Computed values

At the HSE level, a nanosheet of Ga4In7AlTe2Se10 (remark: doubtful) shows a valence band maximum below the vacuum level of 6.24 eV.
At the DFT-LDA level, a nanosheet of molybdenum ditelluride (MoTe2) (P21/m) (1-layer) shows an electron work function of 4.80 eV. Experimentally, MoTe2 (1T' (monoclinic), P21/m) has a work function of 4.5 eV (film, UPS).
According to PET-MAD-S 1.6 (machine-learned potential), the ordered Ba0.5Sr0.5F2(100) surface (P4/nmm) (4.2 Å thick layer) has a specific surface energy of 0.53 J m⁻².
At the PET-OMat-S (machine-learned potential) level, HfTiSi2 (P21/m) shows a formation energy of -0.78 eV/atom.
At the r²SCAN level, ordered In0.5Al0.5Sb0.25P0.25As0.5 (Pm) shows a harmonic mean of the directional hole effective masses of 0.352 m0 and an E_mix (ref. InAlPAs and InAlSbAs, both Pmn21) of 16.21 meV per atom.
According to DFT-LDA, a neutral interstitial hydrogen atom in ordered Nb0.5Ta0.5MoS4 (P-6m2) (36-atom host supercell) has a N(E) within ~0.4 eV of EF of 0.286 states/eV per atom.
At the PW91 level, a neutral vacant magnesium site in magnesite (magnesium carbonate) (40-atom host supercell) shows a total magnetization of the cell of 2 μB and a largest atomic spin magnetic moment of 0.159 μB.
At the r²SCAN level, SnZr2Sr2BaO9 (Cmmm) shows a D_calc of 5.915 g cm⁻³, a nearest-neighbor distance averaged over all atoms of 2.227 Å, an a of 5.845 Å, a lattice parameter b of 17.54 Å, a length of lattice vector c of 4.151 Å and an average bond length from Ba to its 12 closest atoms of 2.948 Å.
According to GGA-PBEsol, Zn6S4TeSe (R3) has an E_mix (ref. Zn3S2Se and Zn3S2Te, both R3) of 1.608 meV per atom.
At the GGA-PBE level, a (010) slab of tantalum niobium oxide (TaNbO5) (Cm) (3.8 Å thick layer) shows a calculated smallest direct gap of 2.846 eV.
According to GGA-PBE, zinc-blende cadmium selenide (F-43m) has a mean atomic volume of 29.8 A^3/atom. Experiment gives CdSe (P63mc) a volume of 28.05 Å³/atom (diffraction).
According to SevenNet-l3i5 (machine-learned potential), a (110) slab of magnesium lead tin sulfide (MgPb4SnS6) (P2/m) (3.6 Å thick layer) has a specific surface energy of 0.39 J m⁻².
According to GGA-PBEsol, a neutral interstitial lithium atom in rutile tin dioxide (P42/mnm) (24-atom host supercell) has a maximum atomic displacement in the host lattice of 0.122 Å.
At the HSE06@PBE level, a nanosheet of PtSnS2Se2 (C2/m) (3-layer stack) shows a calculated energy band gap of 1.02 eV.
According to WC, a (110) slab of copper (Cu) (6.3 Å thick layer) (remark: doubtful) has a N(E) within ~0.2 eV of EF of 0.355 states/eV per atom.
At the DFT-LDA level, the SnSi2Ge3(11-20) surface (P3m1) (H-passivated thin film, t = 8.2 Å) shows an electron affinity (EA) of 3.58 eV.
At the GGA-PBE level, the ordered Ga0.5Al0.5(100) surface (Aem2) (18.3 Å thick layer) shows an electron work function of 4.16 eV.
At the GGA-PBEsol level, a (11-20) slab of Mn-Fe-Pt-Ni compound MnFePtNi (R3m) (5.3 Å thick layer) (remark: not the ground state) shows a net magnetic moment μ of 1.83 Bohr magnetons per atom.
According to PET-OMat-S+D3(BJ) (machine-learned potential), BiSbTe3 (R3m) has a formation energy of -0.17 eV/atom.
At the SevenNet-l3i5 (machine-learned potential) level, potassium vanadium selenide (KVSe2) (C2/c) shows a mean atomic volume of 30.0 A^3/atom.
At the optB88-vdW level, Co3Pt2Cu3 (P-4m2) shows a N(E) within ~0.4 eV of EF of 1.018 states/eV per atom, a near-EF spin polarization of -60.40 % and a largest atomic spin magnetic moment of 1.697 μB.
At the GGA-PBEsol level, a bismuth dopant on a titanium site (site 2 of 2) in lithium titanium oxide (LiTi2O4) (Imm2) (substituted fraction x = 1/10) shows a N(E) within ~0.4 eV of EF of 0.211 states/eV per atom.
At the GGA-PBE level, a nanosheet of As2SeS2 shows a nearest-neighbor distance averaged over all atoms of 2.317 Å, a thickness between the outermost atoms of 2.980 Å, a lattice parameter b of 12.33 Å, an average bond length from S to its 2 closest atoms of 2.299 Å and an average bond length from Se to its 2 closest atoms of 2.436 Å.
At the DFT-LDA level, Au substituting for Ir in Mo3Ir (Pm-3n) (1 in 8) shows a N(E) within ~0.4 eV of EF of 1.053 states/eV per atom.
According to r²SCAN, the (100) surface of Ti2SiGe3 (C2) (8.7 Å film) has a N(E) within ~0.2 eV of EF of 0.497 states/eV per atom.
According to GGA-PBE, the rhombohedral antimony(11-20) surface (R-3m) (8.8 Å thick layer) has a nearest-neighbor distance averaged over all atoms of 2.887 Å, a geometric slab thickness excluding atomic radii of 6.344 Å and a minimum interatomic distance of 2.866 Å.
According to GGA-PBEsol, the B19 AuTi(110) surface (4.9 Å thick layer) has a nearest-neighbor distance averaged over all atoms of 2.613 Å, a geometric slab thickness excluding atomic radii of 3.261 Å and a minimum interatomic distance of 2.583 Å.
According to GGA-PBEsol, a neutral vacant arsenic site (next to 3 Al and 1 In) in indium aluminum arsenide (In2AlAs3) (P3m1) (24-atom host supercell) (remark: doubtful: the moment doesn't fit the electron count, so bands are partly filled on this k-mesh) has a total magnetization of the cell of 0.761 μB and a largest atomic spin magnetic moment of 0.040 μB.
According to r²SCAN, C substituting for N (site 2 of 3) in HfZrTiN3 (C2) (1 in 15) has an a of 5.487 Å, a lattice parameter b of 9.488 Å, a length of lattice vector c of 3.165 Å, a ⟨d⟩ from the doped site to its 6 NNs of 2.210 Å and a volumetric strain based on volume per atom of 0.551 %.
At the GGA-PBE level, the (110) surface of CaHF (F-43m) (9.7 Å film) shows a calculated energy band gap of 3.80 eV.
According to MACE-MPA-0 (machine-learned potential), a neutral tantalum-on-niobium antisite defect in Nb2TaCN2 (Immm) (30-atom supercell, referenced to the pure elements) has an E_form of -0.19 eV.
According to GGA-PBE, the Ti-Mo compound TiMo5 (P4/mmm) has an a of 3.157 Å, a length of lattice vector c of 9.523 Å, a D_calc of 9.232 g cm⁻³, a nearest-neighbor distance averaged over all atoms of 2.726 Å and a minimum interatomic distance of 2.712 Å.